DFT results

We ran r2SCAN meta-GGA on UAuBi₂ (space group P4/nmm) (remark: the magnetic order is undecided) and found that its net moment is 0.67 μB/atom. In the lab, it shows a saturation moment per atom of 0.3125 μB (1.8 K, spontaneous magnetization along the easy axis).
When TbThAl4 (space group P6/mmm) is calculated with r2SCAN meta-GGA, the energy of formation is -0.52 eV/atom.